Task: estimate the PBEsol result for MgCdSSe [P3m1] (remark: without LO-TO splitting).
Answer: highest optical phonon frequency at Γ 331 cm^-1

Q: What does PBEsol give for elpasolite K2NaAlF6 (under biaxial strain of -1.5% in the (111) plane)?
A: The volume is 13.1 Å³ per atom.
Experiment gives unstrained K2NaAlF6 (Fm-3m) a volume of 13.36 Å³/atom (diffraction).

Q: What does PET-OMat-S (machine-learned potential) give for rhombohedral ZnGeN2 [R3m, rhombohedral] (2.5 GPa) (remark: without LO-TO splitting)?
A: The highest optical phonon frequency at Γ is 744 cm^-1.
Experiment gives ZnGeN2 (Pna21) at ambient pressure a highest zone-centre phonon of 785.9 cm⁻¹ (single crystal, polarized micro-Raman).

Q: What does PBEsol give for monoclinic CuBiS3 [C2/m, monoclinic] (6 GPa)?
A: The ΔH relative to R-3c is -149.0 meV/atom.

Task: estimate the PET-OMat-S (machine-learned potential) result for tetragonal CaNi2P2 [I4/mmm, tetragonal].
Answer: volume 14.3 Å³ per atom

Task: estimate the SevenNet-l3i5 (machine-learned potential) result for Cu3Au-type TiPt3.
Answer: G_Hill 72.30 GPa, Young's modulus E in the Hill approximation 196.8 GPa, second-order elastic constant C11 316.7 GPa, second-order elastic constant C12 196.0 GPa, second-order elastic constant C44 81.57 GPa and Poisson's ratio (Voigt–Reuss–Hill average) 0.361

Q: What does r2SCAN+D3(BJ) give for LiPO2 [P3m1]?
A: The enthalpy of formation is -1.53 eV atom⁻¹.

Task: estimate the HSEsol result for GeTiO3 [R-3].
Answer: calculated VBM–CBM gap 2.06 eV

Task: estimate the revPBE+D3(BJ) result for monoclinic AgCu2Al3O6 [C2/m, monoclinic] (under biaxial strain of -1% in the (001) plane).
Answer: harmonic mean of the directional hole effective masses 1.432 m_e

Q: What does PBE+U give for K4V2O7 [C2/m]?
A: The length of lattice vector a is 10.50 angstrom, the b is 6.345 angstrom, the c lattice constant is 7.378 angstrom and the lattice angle β of the conventional cell is 101.3 degrees.
In the lab, K4V2O7 (C2/m) shows a = 10.222, b = 6.231, c = 7.282 Å (powder X-ray diffraction, on the paper's own axes).

Q: What does rigid-ion Morse (force field) give for Cu2O [Pn-3m] (remark: without LO-TO splitting)?
A: The highest optical phonon frequency at Γ is 706 cm^-1.
When it is measured, the highest zone-centre phonon is 605 cm⁻¹ (cuprite, single crystal, infrared reflectance with Kramers-Kronig transformation).

Q: What does rev-vdW-DF2 give for tetragonal ordered Sn0.5Ge0.5O [P4/nmm, tetragonal]?
A: The volume is 16.0 Å³ per atom.

Q: What does GW (G0W0@PBE) give for tetragonal ordered Zr0.5Ti0.5O2 [P-4m2, tetragonal]?
A: The calculated lowest direct bandgap is 3.903 eV.
In the lab, Zr0.5Ti0.5O2 (alloy, Pbcn) shows a band gap of 3.65 eV (diffuse reflectance at room temperature).

Task: estimate the r2SCAN result for rhombohedral InAl2B2N5 [R3m, rhombohedral].
Answer: volume 9.6 Å³ per atom

Task: estimate the PBE result for Heusler TiCo2Sn (remark: doubtful).
Answer: electronic density of states near the Fermi level (within about 0.2 eV) 0.299 states/eV per atom

Q: What does PBEsol give for rhombohedral FeScO3 [R32, rhombohedral] (remark: not the ground state)?
A: The volume is 10.8 Å³ per atom.

Task: estimate the PBE result for monoclinic H2YGaO4 [Pm, monoclinic] (under biaxial strain of -1% in the (001) plane).
Answer: calculated lowest direct bandgap 3.354 eV

Task: estimate the PW91 result for hexagonal HgBeS2 [P-6m2, hexagonal] (remark: doubtful: it includes the strain energy of another functional's geometry).
Answer: enthalpy of formation -0.34 eV atom⁻¹

Q: What does PBEsol give for trigonal Co2ZrSi6 [P-3m1, trigonal] (under biaxial strain of +1% in the (11-20) plane)?
A: The electronic density of states near the Fermi level (within about 0.2 eV) is 0.303 states/eV per atom, the strain energy per atom is 2.382 meV/atom and the average in-plane normal stress (+ tensile, − compressive) is 2.620 GPa.

Q: What does PBE0@PBE give for NaCl-type CsBr?
A: The calculated VBM–CBM gap is 6.34 eV.
As measured, CsBr (Pm-3m) has a band gap of 7.3 eV.

Q: What does PET-MAD-S 1.6 (machine-learned potential) give for monoclinic Ti3PtSi4 [P2_1/m, monoclinic]?
A: The G_Hill is 59.14 GPa and the Young's modulus E in the Hill approximation is 156.1 GPa.

Q: What does MACE-MPA-0 (machine-learned potential) give for trigonal Ga3PAs2 [P3m1, trigonal]?
A: The volume is 22.8 Å³ per atom.

Q: What does PET-MAD-S 1.6 (machine-learned potential) give for trigonal NbMoN2 [P-3m1, trigonal] (under biaxial strain of -1.5% in the (0001) plane)?
A: The volume is 10.2 Å³ per atom.

Q: What does vdW-DF-cx give for a nanosheet of NbMoSe4?
A: The WF is 5.58 eV.

Task: estimate the PBEsol result for monoclinic Cs2PdI2F4 [C2/m, monoclinic] (uniaxial strain ε = -0.5% along [010]) (remark: doubtful).
Answer: electron band mass 0.20 m_e

Task: estimate the r2SCAN result for Pt4SiGe3 [Pm] (+3% biaxial strain in the (100) plane, other dimensions held).
Answer: electronic density of states near the Fermi level (within about 0.2 eV) 0.288 states/eV per atom, strain energy per atom 28.95 meV/atom and average in-plane normal stress (+ tensile, − compressive) 8.867 GPa

Task: estimate the PBEsol result for tetragonal Ag8O3S [P-42m, tetragonal] (remark: doubtful: the gap is so narrow that the bands may be inverted).
Answer: harmonic mean of the directional hole effective masses 0.433 m_e

Q: What does SCAN give for MgSiN2 [P3m1] (remark: doubtful: it includes the strain energy of another functional's geometry)?
A: The enthalpy of formation is -0.98 eV atom⁻¹.

Q: What does PET-MAD-S 1.6 (machine-learned potential) give for In5P4As [Imm2]?
A: The G_Hill is 28.57 GPa and the Young's modulus E in the Hill approximation is 74.40 GPa.

Q: What does LDA give for monoclinic Bi2Sb2Se3Te3 [Cm, monoclinic] (remark: doubtful: it includes the strain energy of another functional's geometry)?
A: The enthalpy of formation is -0.20 eV atom⁻¹.

Q: What does r2SCAN give for hexagonal WN [P6_3/mmc, hexagonal]?
A: The enthalpy of formation is -0.30 eV atom⁻¹.
Experiment gives WN (phase not stated) a formation enthalpy of -24 kJ/mol.

Q: What does LDA give for orthorhombic HfNbW2Mo2 [Imm2, orthorhombic]?
A: The volume is 17.0 Å³ per atom.